Computed values

Q: What does r2SCAN+rVV10 give for LaOs2Si2 in I4/mmm (remark: doubtful: it includes the strain energy of another functional's geometry)?
A: The E$_{form}$ is -0.77 eV atom⁻¹.

Q: What does SevenNet-0 (machine-learned potential) give for rhombohedral Ni$_{3}$Au$_{2}$ in No. 166?
A: The E$_{form}$ is 0.17 eV atom⁻¹.

Task: estimate the vdW-DF2 result for M'-YTaO$_{4}$ in No. 13 (remark: doubtful: it includes the strain energy of another functional's geometry).
Answer: E$_{form}$ -3.63 eV atom⁻¹
Experimentally, it has a formation enthalpy of -2067 kJ/mol (M' monoclinic, powder, 298 K, oxide melt solution calorimetry with literature oxide enthalpies).

Task: estimate the PET-OMat-S (machine-learned potential) result for NiPt3GeSi3 in Pm.
Answer: E$_{form}$ -0.56 eV atom⁻¹

Task: estimate the PBE result for Ti2SeS in Imm2.
Answer: E$_{form}$ -1.29 eV atom⁻¹

Q: What does r2SCAN+SOC give for tetragonal TiTaNb$_{2}$C$_{4}$ in No. 99 (remark: doubtful: it includes the strain energy of another functional's geometry)?
A: The E$_{form}$ is -0.82 eV atom⁻¹.

Q: What does rev-vdW-DF2 give for monoclinic ordered HfS$_{0.5}$Se$_{1.5}$ in No. 6?
A: The E$_{form}$ is -1.44 eV atom⁻¹.

Task: estimate the LDA result for cubic Li$_{6}$VBr$_{8}$ in No. 225.
Answer: E$_{form}$ -1.65 eV atom⁻¹

Q: What does PBEsol give for rhombohedral ordered Ti$_{0.25}$Zr$_{0.75}$S$_{2}$ in No. 166?
A: The E$_{form}$ is -1.51 eV atom⁻¹.

Q: What does PBEsol give for NiSi in Pmmn?
A: The E$_{form}$ is -0.55 eV atom⁻¹.
When NiSi (Pnma) is measured, the formation enthalpy is -89.6 kJ/mol (298 K).

Task: estimate the r2SCAN result for Zr6Co4GeSi5 in Cm.
Answer: E$_{form}$ -0.82 eV atom⁻¹

Task: estimate the MACE-MPA-0 (machine-learned potential) result for rhombohedral GaInO$_{3}$ in No. 161.
Answer: E$_{form}$ -1.83 eV atom⁻¹